Formula	Symmetry	Case	Theory	Calculated minimum vertical band gap [eV]	lab value
fergusonite LaNbO₄	C2/c, No. 15	+0.5% biaxial strain in the (010) plane	GGA-PBEsol	3.804	unstrained LaNbO4 (monoclinic fergusonite, C2/c): band gap = 4.35 eV (powder, UV-vis diffuse reflectance)
andalusite (Al₂SiO₅)	-	-	mBJ	7.117	band gap = 9.2 eV (andalusite, 300 K, normal-incidence specular reflectance)
trigonal Cd₂SSe	P3m1, No. 156	-1% biaxial strain in the (0001) plane	optB88-vdW	0.494	-
tetragonal Cd₄GeSiO₈	I4̄, No. 82	-	LDA	1.279	-
Mg₂SiSe₆S	-	2D form	HSE06@PBE	2.124	-
trigonal ScGe₂SbTe₅	P3m1, No. 156	+1.5% shear strain between [1-100] and [0001]	r2SCANh	0.741	-
Ag2ZnSiSe4	I-4	-1% uniaxial strain along [100]	PBE0@PBE	2.433	-
rhombohedral Mg₂PI	R3m, No. 160	on the lattice of Mg2AsI	PBE+D3(BJ)	1.057	-
rhombohedral Ga₂AsBr	R3m, No. 160	on the lattice of Ga2PBr	PBE0@PBE	2.186	-
GaAlN2	Cm	-2.4% biaxial strain in the (100) plane	GLLB-SC	4.629	-
MgZnTe2	R3m	at 1 GPa	r²SCAN	2.002	-
trigonal CdZnTe₂	P3m1, No. 156	-	GLLB-SC	1.510	-
orthorhombic Pb₂TiSnO₆	Pmm2, No. 25	-	GGA-PBE	1.894	-
NaAgO	I4/mmm	+1% uniaxial strain along [001]	HSE06@PBE	2.506	-
orthorhombic Sc₃TaO₇	Cmmm, No. 65	on the lattice of Y3TaO7	GGA-PBEsol	2.685	-
tetragonal CdSn₅O₆	P4mm, No. 99	-	LDA	1.018	-
monoclinic Cd₂HgZnSe₄	Cm, No. 8	-	PBEsol0	1.237	-
rhombohedral BaSr₂P₂O₈	R3̄m, No. 166	+3% biaxial strain in the (0001) plane	GGA-PBE	5.221	-
monoclinic TiWO₅	Cc, No. 9	+2.4% biaxial strain in the (100) plane	PBE+U	2.339	-
monoclinic In₃AlSb₂As₂	C2, No. 5	-0.8% biaxial strain in the (100) plane	mBJ	0.837	-
rhombohedral Cd₂Zn₃S₅	R3m, No. 160	+3.6% biaxial strain in the (0001) plane	GGA-PBEsol	1.341	-
orthorhombic GaAlPAs	Pmm2, No. 25	-0.5% biaxial strain in the (001) plane	HSE03	1.974	-
trigonal ScIn₂GaN₄	P3m1, No. 156	-	GW (G0W0 from PBE)	1.377	-
orthorhombic Ge₂N₂O	Cmc2₁, No. 36	-2.4% biaxial strain in the (100) plane	HSE06@PBE	4.318	-